DFT results

Crystal, Symmetry, Case, experiment, Method, Calculated energy gap [eV]
LuAuGe, P63mc, on the lattice of LaAuGe, -, LDA (VWN), 0.00
hexagonal Li3P, P63/mmc, -, -, GW (G0W0 from PBEsol), 1.47
hexagonal HgZnS2, #186, -, -, PBEsol, 0.38
delafossite CuAlO2, R-3m, -, -, r2SCANh, 3.17
rhombohedral sodium azide, -, +1% [11-20] uniaxial strain, -, WC, 4.02
rutile MgF2, P42/mnm, -2% uniaxial strain along [001], unstrained MgF2 (P42/mnm): optical gap 11.8 eV (single crystal), HSE06, 9.43
GeC, R-3m, -, -, RPBE, 0.60
rock-salt TiC, Fm-3m, -1.6% biaxial strain in the (001) plane, -, PBE, 0.00
half-Heusler lithium zinc arsenide, #216, -1% equibiaxial strain in (001), unstrained LiZnAs (F-43m): band gap 1.51 eV, TPSS, 0.80
hexagonal Ru3Cu, #187, -, -, PBE, 0.00
wurtzite aluminum nitride, #186, -1.2% [1-100] uniaxial strain, "unstrained AlN (wurtzite, P63mc): band gap 6.2 eV (298 K)", GW (G0W0 from PBE), 5.86
wurtzite beryllium oxide, #186, -1% equibiaxial strain in (0001), unstrained BeO (P63mc): band gap 10.6 eV, HSE06@PBE, 9.69
GaAlN2, R-3m, +1.6% uniaxial strain along [0001], -, GW (G0W0 from PBE), 3.45
NiSi3P4, I-42m, -, -, r2SCAN, 0.46
tetragonal B2AsN, #115, -, -, PBE, 0.00
tetragonal RuRh, #123, -, -, PBEsol, 0.00
ZrHfN2, R-3m, on the lattice of ZrTiN2, -, LDA, 0.00
C15 ZrMo2, Fd-3m, at 2.5 GPa, "ZrMo2 (Laves, Fd-3m) at ambient pressure: band gap 0 eV (a metal, no gap)", WC+SOC, 0.00
rock-salt BaS, Fm-3m, -0.75% biaxial strain in the (111) plane, unstrained BaS (Fm-3m): band gap 3.78 eV, GW (G0W0 from PBE), 3.42
tetragonal InAl2NAs2, #119, -1% equibiaxial strain in (001), -, HSE06, 0.18
zinc blende silicon carbide, -, -, "band gap 2.2 eV (3C, 298 K)", RPBE, 1.39
trigonal Rb2PtC2, #164, +3% equibiaxial strain in (0001), -, GW (G0W0 from PBE), 1.29
sphalerite zinc telluride, -, -, band gap 2.26 eV, r2SCAN0, 3.35
3C-gallium phosphide, -, pressure: 4 GPa, "GaP (zincblende, F-43m) at ambient pressure: band gap 2.25 eV (300 K)", PBEsol, 1.37
cubic lithium iodide, #221, -, LiI (Fm-3m): band gap 6.4 eV, HSE06, 2.56
zinc blende boron nitride, -, "+1% biaxial strain parallel to (001), zero out-of-plane strain", "unstrained BN (zincblende, F-43m): band gap 6.3 eV (single crystal, indirect, band edge emission)", PBE0, 6.43
zinc blende boron phosphide, -, +1.5% [111] uniaxial strain, "unstrained BP (adamantine, F-43m): band gap 2.0 eV (300 K)", PBEsol, 1.07
tetragonal lead titanate, #99, -, -, r2SCAN0, 3.92
rock-salt SrTe, Fm-3m, -, smallest direct gap 3.6 eV (optical spectroscopy), GW (G0W0 from LDA), 2.74
Pt, Fm-3m, -1.6% uniaxial strain along [110], "unstrained Pt (Fm-3m): band gap 0 eV (a metal, no gap)", PBEsol, 0.00
rock salt zirconium nitride, -, pressure: 10 GPa, "ZrN (Fm-3m) at ambient pressure: band gap 0 eV (a metal, no gap)", RPBE, 0.00
trigonal BeZnS2, #156, +1.5% equibiaxial strain in (0001), -, HSE06@PBE, 4.35